Calculated properties

BaFe₂S₄ (space group I4/m, tetragonal), uniaxial [001] strain of -1.5% / AM05 / atomic volume: 19 Å³/atom
h-BN, pressurized to 4.5 GPa / GW (G₀W₀@PBE) / calculated minimum direct band gap: 4.691 eV; vs experiment: BN (hexagonal layered, P63/mmc): smallest direct gap = 6.36 eV (film, 300 K, photocurrent excitation spectroscopy)
Sn₂ZnSeTe₂ (space group P3̄m1, trigonal) / GGA-PBE / atomic volume: 28 Å³/atom
spinel CdY2S4 (space group Fd-3m) / GGA-PBEsol / hole effective mass m_h* harmonically averaged over directions: 0.485 m0
W4MoN5 (space group P-6m2), +0.8% biaxial strain in the (0001) plane / GGA-PBEsol / atomic volume: 10 Å³/atom
RuNi₃Ge₂Si₂ (space group Pm, monoclinic), -3% biaxial strain parallel to (001) / LDA (VWN) / density of states within about 0.2 eV of the Fermi energy: 0.241 states/eV per atom
CdSnSTe (space group P4/mmm) / PET-OMat-S (machine-learned potential) (remark: without LO-TO splitting) / highest phonon wavenumber at q = 0 (without LO–TO splitting): 157 1/cm
CoPSe3 (space group R-3) / rev-vdW-DF2 / density of states within about 0.2 eV of the Fermi energy: 0.247 states/eV per atom
Ga₇AlP₃As₅ (space group Cm, monoclinic), uniaxial [001] strain of -3% / HSE06@PBE / calculated band gap: 1.4 eV
Sr2FeVO6 (space group P4/mmm), at 16 GPa / GGA-PBEsol / atomic volume: 10 Å³/atom
ScGaAl₆N₈ (space group C2/m, monoclinic), -1.5% biaxial strain parallel to (100) / GGA-PBEsol / electron band mass: 0.61 m0
ScAlSe₃ (space group P6₃/mmc, hexagonal) / GGA-PBEsol / calculated band gap: 0.0 eV